- Ge$_5$S$_2$SeTe$_2$ (C2/m): DFT (PBEsol) (remark: doubtful: the gap is so narrow that the bands may be crossed or inverted) calculated smallest direct gap 0.059 eV
- C$_{10}$H$_{10}$O$_2$S$_2$ (C2/c), (010)-plane biaxial strain: +1.5%: DFT-LDA calculated band gap 3.60 eV
- C$_{16}$H$_{24}$Cl$_4$CuN$_2$ (C2): HSE06+D3 largest spin moment on one atom 0.622 μB
- Ir$_6$LiAl$_5$ (Cmmm), uniaxial [001] strain of +1.5%, laterally clamped: r2SCAN meta-GGA density of states within about 0.4 eV of the Fermi level 0.186 states/eV per atom, uniaxial stress, positive in tension 5.910 GPa
- MnPt5Sb (P4/mmm): DFT-LDA energy of formation -0.25 eV per atom
- Mg$_2$GeSn$_3$O$_6$ (Cm), same cell size and shape as Mg$_2$CdSn$_3$O$_6$: HSE06 hybrid DFT mean distance to the nearest neighbour 2.076 Å, mean distance from the Ge site to its 4 nearest neighbours 2.089 Å
- MgBe$_3$Se$_4$ (P-43m), (001)-plane biaxial strain: -1.5%: rSCAN calculated smallest direct gap 3.086 eV
- Mg3Al2P4 (C2/c): r2SCAN meta-GGA volume 19.8 Å³ per atom
- Sr$_2$NiO$_3$I (P4/nmm): r2SCAN+rVV10 calculated band gap 0.00 eV
- SrCaSn$_2$O$_6$ (P4/mmm), same cell size and shape as BaCaSn$_2$O$_6$: GW (G0W0 from HSE06) calculated smallest direct gap 3.845 eV
- C24H18N6 (P-1), at 1 GPa: rVV10 volume 9.1 Å³ per atom [experiment: C24H18N6 (P-1) at ambient pressure: volume = 10.20 Å³/atom (298 K, diffraction)]
- CaLaIrAu (Amm2): HLE17 calculated band gap 0.00 eV
- Ga$_6$AsSb$_5$ (C222): evGW@r2SCAN calculated band gap 0.91 eV
- Sc$_3$C$_2$ (R-3m), at 10 GPa: SCAN+rVV10 density of states within about 0.2 eV of the Fermi level 0.388 states/eV per atom
- Hg$_2$MgZn$_3$S$_6$ (Pm): r2SCAN meta-GGA density 5.092 g/cm³, mean distance to the nearest neighbour 2.388 Å, lattice constant a 6.850 Å, lattice constant b 3.951 Å, lattice constant c 10.07 Å, β of the conventional cell 103.1 °
- MgTaRh$_2$ (P4/mmm): HSE06 hybrid DFT (remark: doubtful: it relaxed to a cell whose proportions differ from the given one's by over 8%) lowest optical phonon at the zone centre (negative if imaginary) 115.3 cm⁻¹
- CeSF (P6$_3$/mmc): DFT (PBEsol) lattice constant a 4.051 Å, lattice constant c 7.553 Å, density 5.915 g/cm³, mean distance to the nearest neighbour 2.561 Å [experiment: CeSF (tetragonal PbFCl type, P4/nmm): density = 5.678 g/cm³ (X-ray density)]
- RuPtPdCu (F-43m): HSE12s net moment 0.90 μB per atom
- TaCoNi$_2$Al$_4$ (P4/mmm): PET-OMat-S (machine-learned potential) (remark: without LO-TO splitting) top optical phonon 360 cm⁻¹
- PbGe$_3$O$_8$ (C2/m): DFT (PBEsol) hole mass (harmonic mean over directions) 1.496 m_e, shear modulus (Hill average) 98.95 GPa, Young's modulus (Hill average) 254.2 GPa, Poisson's ratio (Hill average) 0.285, longitudinal speed of sound in a polycrystal 6.708 km/s
- Rb2CaHgF6 (Fm-3m): r2SCAN meta-GGA Poisson's ratio (Hill average) 0.347, longitudinal speed of sound in a polycrystal 4.200 km/s, transverse speed of sound in a polycrystal 2.031 km/s, elastic Debye temperature 257.9 K
- TaCoIrAl$_5$ (P2), ordered, space group P2: DFT (PBEsol) density of states within about 0.4 eV of the Fermi level 0.525 states/eV per atom, energy relative to the Pmm2 order 41.78 meV/atom
- CuInSi$_2$O$_6$ (R3): HSE06 hybrid DFT calculated smallest direct gap 2.453 eV
- InSH (P-6m2): HSE06 hybrid DFT calculated band gap 0.00 eV
- CdGe$_2$ (R-3m), same cell size and shape as MgGe$_2$: DFT (PBEsol) mean distance to the nearest neighbour 2.652 Å, mean distance from the Cd site to its 8 nearest neighbours 2.872 Å
- rhombohedral UCdO$_4$, (0001)-plane biaxial strain: +1.5%: DFT (PBEsol) lowest optical phonon at the zone centre (negative if imaginary) 88.48 cm⁻¹, mean electronic relative permittivity 7.232, long-wavelength refractive index (mean over directions) 2.689, birefringence (extraordinary less ordinary index) -0.244
- RbErS$_2$ (P6$_3$/mmc): DFT (PBEsol) largest spin moment on one atom 2.784 μB
- N (Cmcm): r2SCAN+D3(BJ) (remark: doubtful) hole mass (harmonic mean over directions) 5.722 m_e
- Cr$_6$CoNi (P-6m2): MEAM (force field) (remark: without LO-TO splitting) top optical phonon 212 cm⁻¹
- Mo4RhPt (F-43m): PET-OMat-S (machine-learned potential) lowest optical phonon at the zone centre (negative if imaginary) 77.43 cm⁻¹
- FePt$_2$Ni$_8$ (C2/m): DFT (PBEsol) energy of formation -0.06 eV per atom
- C$_{14}$H$_{10}$N$_4$S$_4$ (C2/m), [001] axis strained uniaxially by -3.6%: r2SCAN+D3(BJ) density of states within about 0.4 eV of the Fermi level 0.169 states/eV per atom, energy relative to the unstrained cell 2.898 meV/atom, uniaxial stress, positive in tension -2.776 GPa